crystal, space group, system, method, remark, result, lab value
CdCl2-type CoCl2, R-3m, "sheet, 2 layers", WC, -, E_vac − E_CBM 6.0 eV, -
PbZnSSe, P3m1, "Al substituting for Pb (3-fold site), 25% Al", PBE+D3(BJ), -, a-axis lattice constant 3.913 angstrom; c-axis length 14.72 angstrom; average distance from the dopant site to its 3 nearest neighbors 2.388 angstrom; change in average atomic volume -2.855 %, -
ilmenite nickel(II) titanate, -, -, r²SCAN, -, formation enthalpy -2.5 eV/atom, "formation enthalpy -1202 kJ/mol (298 K, Kubaschewski's thermochemical tables)"
TiCrC2, "R-3m, No. 166", -, GGA-PBEsol, -, lowest Γ-point phonon frequency excluding acoustic modes (imaginary reported as negative) 181.1 cm-1, -
t-lanthanum niobate, -, "(001) facet, 8.8 Å film", GGA-PBEsol, -, E_vac − E_CBM 3.0 eV, -
Ta3CN2, "R32, No. 155", "molybdenum on the tantalum site, 1 in 12", GGA-PBEsol, -, density of states within about 0.4 eV of the Fermi energy 0.381 states/eV per atom, -
ordered CdSe0.4Te0.6, "I-4m2, No. 119", "(100) facet, 6.7 Å film", GGA-PBEsol, -, surface energy σ 0.3 J/m^2, -
Pt2Pb7Sn, "Cm, No. 8", -, GGA-PBE, -, density of states within about 0.4 eV of the Fermi energy 0.502 states/eV per atom, -
InGa3N4, P3m1, "neutral Ga vacancy (site 3 of 3), 32-atom cell", HSE, -, calculated highest occupied to lowest unoccupied eigenvalue gap 0.975 eV; total spin moment per cell 2.998 Bohr magnetons; maximum local spin moment 0.581 Bohr magnetons, -
titanium dioxide-II, "Pbcn, No. 60", -, r²SCAN, -, a-axis lattice constant 4.546 angstrom; lattice parameter b 5.513 angstrom; c-axis length 4.894 angstrom, "a = 4.531, b = 5.501, c = 4.906 Å (powder, on the paper's own axes)"
YbTe, -, "(001) film, about 12 Å thick, with Zn for the outermost Yb", HSEsol, -, calculated VBM–CBM gap 0.0 eV, -
HfVO4, Pmc21, -, LAK, -, density of states within about 0.4 eV of the Fermi energy 0.113 states/eV per atom; spin polarisation near the Fermi level 99.80 %; maximum local spin moment 1.062 Bohr magnetons, -
WMo3S6Se2, "P3m1, No. 156", -, GFN1-xTB (tight binding), doubtful: it relaxed to a cell whose proportions differ from the given one's by over 8%, calculated maximum gap around the Fermi energy 0.312 eV; calculated highest occupied to lowest unoccupied eigenvalue gap 0.312 eV, -
Ga2AlAs2Sb, "Pmn21, No. 31", -, PET-OMAD-S (machine-learned potential), -, formation enthalpy -0.3 eV/atom, -
TiMoSe4, P-6m2, "Nb substituting for Ti, 11.1% Nb", r²SCAN, -, density of states within about 0.4 eV of the Fermi energy 0.290 states/eV per atom, -
CoCrS2Br2, Pmm2, -, r²SCAN, doubtful: it includes the strain energy of another functional's geometry, formation enthalpy -0.8 eV/atom, -